## BaAu4Sb (No. 216)
PET-OMat-S (machine-learned potential) results
bulk modulus: 73 GPa

## AlB2N3 (P-4m2), at 1.5 GPa
DFT-HSE06 results
calculated smallest direct gap: 4.712 eV

## ZrV3Co2 (No. 42)
DFT-HSE06 results
bulk modulus: 195 GPa

## ordered LiAlS0.5Se1.5 (No. 5)
r2SCAN50 results
calculated smallest direct gap: 6.394 eV

## PtZn2Al (No. 123)
rVV10+SOC results
remark: doubtful: it includes the strain energy of another functional's geometry
formation energy: -0.3 eV/atom

## Hf3NbC2Si2 (No. 156)
PET-OMat-S (machine-learned potential) results
lowest optical phonon at the zone centre (negative if imaginary): 68.01 cm⁻¹

## ScLaZnIn (No. 216)
MACE-MPA-0 (machine-learned potential) results
lowest optical phonon at the zone centre (negative if imaginary): 86.02 cm⁻¹

## HfNi2P2 (P-3m1)
PET-OMAD-S (machine-learned potential) results
bulk modulus: 173 GPa

## ordered Ga0.5Al1.5PBi (No. 160), -1.5% (0001) biaxial strain
r2SCAN+SOC results
volume: 25 Å³/atom

## BaZnS2O8 (No. 148)
DFT-r2SCAN results
formation energy: -2.0 eV/atom

## AgAl4 (No. 139)
DFT (LDA) results
density of states within about 0.2 eV of the Fermi level: 0.325 states/eV per atom

## ordered In0.6Al0.4P0.6Sb0.4 (No. 44)
MACE-MPA-0 (machine-learned potential) results
volume: 27 Å³/atom

## BaZn2GeAs (No. 107)
DFT-PBEsol results
formation energy: -0.5 eV/atom

## PdPt3Zn4 (No. 123)
DFT-PBEsol results
density of states within about 0.2 eV of the Fermi level: 0.199 states/eV per atom
shear modulus (Hill average): 67.94 GPa
Young's modulus (Hill average): 182.5 GPa
elastic constant C11: 310.7 GPa
elastic constant C12: 108.5 GPa
elastic constant C13: 172.4 GPa

## bismuthinite (bismuth trisulfide), -1.6% [001] uniaxial strain
r2SCAN+D3(BJ)-ATM results
volume: 25 Å³/atom
experiment: unstrained Bi2S3 (Pnma): volume 25.36 Å³/atom (diffraction)

## Sn2In2STe4 (No. 164)
DFT-HSE06 results
calculated band gap: 0.0 eV

## TiAgAu (No. 107), in the unit cell of TiPtAu
DFT-HSE06 results
calculated band gap: 0.0 eV

## manganese monoxide (No. 36), -3% (001) biaxial strain
LDA+U results
volume: 12 Å³/atom
experiment: unstrained MnO (Fm-3m): volume 10.98 Å³/atom (diffraction)

## NbTa2C2 (No. 166)
DFT (LDA) results
volume: 13 Å³/atom

## CoCu2 (P-62m)
DFT-PBEsol results
lowest optical phonon at the zone centre (negative if imaginary): -46.45 cm⁻¹

## Cs2NaInBr6 (No. 225)
PBEsol+D3(BJ) results
remark: doubtful: it includes the strain energy of another functional's geometry
formation energy: -1.7 eV/atom

## ordered In0.5Ga0.25Al0.25Sb0.25As0.5P0.25 (No. 8)
DFT-r2SCAN results
mean distance from As to its 4 nearest neighbours: 2.547 Å
mean distance from Sb to its 4 nearest neighbours: 2.699 Å

## CaZn3O4 (No. 115)
DFT-r2SCAN results
formation energy: -2.0 eV/atom

## C5P4 (No. 161)
DFT (LDA) results
remark: doubtful: it relaxed to a cell whose proportions differ from the given one's by over 8%
calculated band gap: 1.6 eV